Crystal  Symmetry  Case  Theory  Remark  Result  experiment
Fe6AlSi5  Immm  (001) surface, 5.8 Å film  DFT (PBEsol)  -  magnetic moment 0.31 μB per atom  -
(010)-oriented CdHg₂SeTe₂ surface  Cmc2₁  11.7 Å film  r²SCAN+D4  -  theoretical band gap 0.91 eV  -
CaNiSb₂  P4/nmm  -  r²SCAN+rVV10  -  volume 23.0 Å³ per atom  -
La3Rh2CuIn3  P-62m  (10-10) surface, 13.0 Å film  HSE06 hybrid DFT  -  theoretical band gap 0.00 eV  -
(112̄0)-oriented LiNbO3-type MgO₃Ti surface  -  7.6 Å film  DFT-LDA  -  electron affinity 4.22 eV  -
CoCuInNb  F4̄3m  -  MACE-MPA-0 (machine-learned potential)  without LO-TO splitting  highest zone-center phonon 183 cm⁻¹  -
CNSc₄Se₂  P2/m  vanadium-for-scandium substitution (next to 2 C and 1 N), 1 in 16  DFT (PBEsol)  -  substitution energy 1.91 eV  -
Li2S  Pnma  (010) surface, 3.8 Å film  HISS  -  theoretical smallest direct gap 3.872 eV  -
Ni₂SnU₂  P4/mbm  -  LDA+SOC  -  density of states within about 0.4 eV of the Fermi level 2.177 states/eV per atom; largest spin moment on one atom 0.545 μB; largest orbital moment on one atom, in size 0.462 μB  -
Sb₂Se₂Te  C2/m  -  DFT-LDA  -  volume 27.3 Å³ per atom  Sb2Se2Te (R3m): volume = 28.79 Å³/atom (diffraction)
(100)-oriented CoCu₂Ni₃ surface  Pmn2₁  4.9 Å film  r2SCAN meta-GGA  -  surface energy 2.23 J/m²  -
(101)-oriented AsAuZr₄ surface  P4/mcc  4.2 Å film  r²SCAN+SOC  -  work function 3.67 eV  -
HgMg₇S₂Te₆  Pm  -  PET-OMat-S (machine-learned potential)  -  shear modulus (Hill average) 12.72 GPa; Young's modulus (Hill average) 34.21 GPa; highest zone-centre vibration of the computed cell 346.6 cm⁻¹; energy of mixing from Mg4STe3 and Hg4STe3 in the R3m structure -9.354 meV/atom; Poisson's ratio (Hill average) 0.344; longitudinal speed of sound in a polycrystal 3.693 km/s  -
Ca₂MgSTe₂  Immm  -  r2SCAN meta-GGA  -  onset of strong absorption (10 per μm) 3.472 eV; reflectance at 589 nm 20.34 %; refractive index at 589 nm 2.643; extinction coefficient at 589 nm 0.000; refractive index at 193 nm 1.721; extinction coefficient at 193 nm 2.217  -
Hf₆NiSi₂  P6̄2m  aluminum-for-silicon substitution, 1 in 6  HSE06 hybrid DFT  -  substitution energy 0.99 eV  -
Ta3GeN  Cmcm  neutral Ge-on-N antisite, 30-atom cell, from the pure elements  r²SCAN+SOC  doubtful: it includes the strain energy of another functional's geometry  formation energy 5.49 eV  -
Hf₅N₇NbTi  R3m  -  DFT (PBEsol)  -  formation energy -1.78 eV per atom  -
L12 AuCu3  Pm-3m  -  r2SCAN meta-GGA  -  formation energy -0.05 eV per atom  formation enthalpy = -26.8 kJ/mol, or -0.0694 eV/atom (L12)
(110)-oriented AlMoNi₂ surface  P4/mmm  7.6 Å film  r²SCAN+rVV10  -  density of states within about 0.2 eV of the Fermi level 0.770 states/eV per atom  -
(0001)-oriented Mg₄Zn₃ surface  P6₃/m  4.6 Å film  MACE-MPA-0 (machine-learned potential)  -  surface energy 0.62 J/m²  -
Zr2Ni4GaSb  P-3m1  neutral Sb vacancy, 32-atom cell, from the pure elements  DFT (PBEsol)  -  formation energy 3.24 eV  -
Ca2Cu4Zn3Al  P-4m2  Pb substituting for Al, 1 in 4  r2SCAN meta-GGA  -  density of states within about 0.4 eV of the Fermi level 0.429 states/eV per atom  -
Cu₂HgSe₄Si  Pmn2₁  tungsten-for-mercury substitution, 1 in 4  HISS  -  theoretical widest gap near the Fermi level 0.401 eV; theoretical gap between filled and empty levels 0.401 eV; net spin moment of the cell 2 μB; largest spin moment on one atom 1.181 μB  -
(001)-oriented AuLaS₂ surface  Pmma  17.3 Å film  HSE06 hybrid DFT  -  electron affinity 3.76 eV  -